rock-salt zirconium(III) nitride, biaxially strained by -1.5% in the (111) plane
functional: PET-OMat-S (machine-learned potential)
atomic volume: 11.9 Å³/atom
lab value: unstrained ZrN (Fm-3m): volume 11.99 Å³/atom (diffraction)

La2PtTe (R-3m)
functional: HSE06
atomic volume: 31.1 Å³/atom

Y10PN (P2/m)
functional: r²SCAN
atomic volume: 29.3 Å³/atom

BeCa2O3 (Imm2)
functional: MACE-MPA-0 (machine-learned potential)
remark: doubtful
atomic volume: 11.7 Å³/atom

CrTiSi3C5 (P3m1), biaxially strained by -1% in the (0001) plane
functional: GGA-PBEsol
atomic volume: 10.8 Å³/atom

ordered Rb0.5Na0.5Mg0.5Zn0.5As (Pmm2)
functional: HSE06
atomic volume: 26.0 Å³/atom

yavapaiite-type SrGeP2O8 (C2/m), +0.5% uniaxial strain parallel to [010]
functional: MACE-MPA-0+D3(BJ) (machine-learned potential)
atomic volume: 12.4 Å³/atom
lab value: unstrained SrGeP2O8 (C2/c): volume 12.17 Å³/atom (293 K, diffraction)

HfIr2Cu (I4/mmm)
functional: PET-OMat-S (machine-learned potential)
atomic volume: 15.3 Å³/atom

La3Y3Zn3AlSn2 (Imm2)
functional: GGA-PBEsol
atomic volume: 25.2 Å³/atom

YbNi2Si2 (I4/mmm), +1.5% biaxial strain in the (100) plane
functional: MACE-MPA-0 (machine-learned potential)
atomic volume: 15.5 Å³/atom

ordered CuInS1.5Te0.5 (C2)
functional: GGA-PBEsol
atomic volume: 22.7 Å³/atom

FrTlBr2 (R-3m)
functional: optB86b-vdW
atomic volume: 42.5 Å³/atom

TiMoS3Se (P3m1)
functional: GFN1-xTB (tight binding)
remark: doubtful: it relaxed to a cell whose proportions differ from the given one's by over 8%
atomic volume: 18.1 Å³/atom

MgSc2HfO6 (R-3)
functional: PET-OMAD-S+D3(BJ) (machine-learned potential)
atomic volume: 11.7 Å³/atom

Ba2ZrPbO6 (Fm-3m)
functional: TM
atomic volume: 15.3 Å³/atom

LaTlO3 (P63/mmc)
functional: r²SCAN
atomic volume: 16.5 Å³/atom

iron distannide (P4/mmm)
functional: GGA-PBEsol
atomic volume: 19.2 Å³/atom
lab value: FeSn2 (I4/mcm): volume 18.92 Å³/atom (295 K, diffraction)

Pt3Cu2 (R-3m), external pressure of 8 GPa
functional: GGA-PBEsol
atomic volume: 13.3 Å³/atom

ordered Ga0.75Al0.25P0.5As0.5 (P3m1)
functional: MACE-MPA-0 (machine-learned potential)
atomic volume: 22.3 Å³/atom

ordered Hf0.5Zr1.5Pd (P4mm)
functional: r²SCAN+D3(BJ)-ATM
atomic volume: 19.7 Å³/atom

ordered Hf0.75Zr0.25Ge (Cm)
functional: GGA-PBEsol
atomic volume: 17.9 Å³/atom

CdAgBi (P63mc)
functional: GGA-PBEsol
atomic volume: 24.8 Å³/atom

Sc2CuAgSn2S6 (Cm), -1% uniaxial strain along [100]
functional: PET-OMAD-S (machine-learned potential)
atomic volume: 20.2 Å³/atom

Ra2MgCaSe4 (P2/m)
functional: r²SCAN+D3(BJ)
atomic volume: 30.5 Å³/atom